We ran LDA on the (100) surface of Te5Se (C2) (5.9 Å film) and found that its surface energy is 0.41 J/m².
We ran LAK on a freestanding sheet of HfS₂SeSnTe (remark: doubtful) and found that its work function is 5.23 eV.
We ran PBE on ordered Ge₀.₅Si₀.₅O₂ (C2) and found that its mean distance from Ge to its 4 nearest neighbours is 1.755 Å.
In the lab, ZrSe2 (P-3m1) shows an ionisation energy of 6.12 eV (single crystal, (001) face, photoemission). We ran HSE06 on the (100) surface of ZrSe2 (P21/c) (6.4 Å film) and found that its ionization energy is 5.38 eV.
We ran PBE on GaAlNP (P2221) and found that its formation energy is -0.46 eV per atom.
When the (001) surface plane of ClHg₂P₃ (C2/c) (11.2 Å film) is calculated with HSE06@PBE, the ionization energy is 5.41 eV.
We ran PBE0 on a neutral Geᵢ center in Ge₄N₄OS (Cm) (30-atom cell) and found that its calculated gap between filled and empty levels is 2.854 eV.
When a freestanding sheet of ordered GaTe₀.₅Se₀.₅ (R3m) (2 layers) is calculated with PBE (remark: doubtful), the electron affinity is 3.88 eV.
We ran PBE on ordered InP₀.₅As₀.₅ (I4̄2d) and found that its lowest optical phonon at the zone centre (negative if imaginary) is 55.20 cm⁻¹.
Measurements on bulk ClLi (Fm-3m) find a band gap of 9.4 eV. We ran HSE06@PBE on the (110) surface plane of rock-salt ClLi (14.6 Å film) and found that its calculated band gap is 6.43 eV.
We ran SevenNet-l3i5 (machine-learned potential) on the (0001) surface plane of InLuO₃ (R3̄) (9.8 Å film) and found that its surface energy is 1.42 J/m².
We ran r2SCAN+rVV10 on VSn2S3Se3 (Cm) and found that its calculated band gap is 0.00 eV.
We ran PBE+D3(BJ) on a freestanding sheet of S₄SnV (C2/m) (1 layer) and found that its formation energy is -0.54 eV per atom.
We ran PBEsol on an I_{Se} center in ordered Cd₀.₅Hg₀.₅Se₀.₂₅Te₀.₇₅ (P3m1) (1 in 4) and found that its substitution energy is -0.07 eV.
We ran r2SCAN on a Ge_{Si} center (next to 4 Hf and 4 Si) in HfSi₂ (C2/c) (1 in 20) and found that its substitution energy is 0.14 eV.
We ran PBEsol on the (100) surface of PtNi4 (C2/m) (10.8 Å film) and found that its work function is 4.94 eV.
We ran r2SCAN+rVV10 on a freestanding sheet of BiSbSe₃ (R3m) (2 layers) (remark: doubtful) and found that its ionization energy is 5.48 eV.
When Co (cubic close-packed (fcc), nanocrystalline, Fm-3m) is measured, the ordered moment is 1.8 μB (film, 21.6 nm, for Co, 300 K, SQUID magnetometry). We ran PBE on Co (Fm-3m) and found that its density of states within about 0.2 eV of the Fermi level is 1.126 states/eV per atom, its mean Fermi velocity is 3.823 10⁵ m/s, its spin polarisation near the Fermi level is -73.39 % and its largest spin moment on one atom is 1.681 μB.
We ran PBE on the (010) surface plane of Fe₃Pd (Cmmm) (4.2 Å film) and found that its magnetic moment is 2.21 μB per atom.
When the (010) surface plane of MnRhS₄ (P2₁/c) (11.0 Å film) is calculated with PBEsol (remark: doubtful), the surface energy is 1.26 J/m².
When the (100) surface of CoNbO4 (C2/m) (17.3 Å film) is calculated with BLYP (remark: doubtful: it includes the strain energy of another functional's geometry), the surface energy is 1.10 J/m².
We ran LDA on O₄PtRh (Cmmm) and found that its density of states within about 0.4 eV of the Fermi level is 0.577 states/eV per atom.
When a sheet of CdTiBr3Cl3 is calculated with r2SCAN (remark: doubtful: it includes the strain energy of another functional's geometry), the energy of mixing from CdTiCl6 and CdTiBr6 as such sheets is -0.673 meV/atom.
When C₂TaV (R3̄m) is calculated with r2SCAN, the formation energy is -0.64 eV per atom.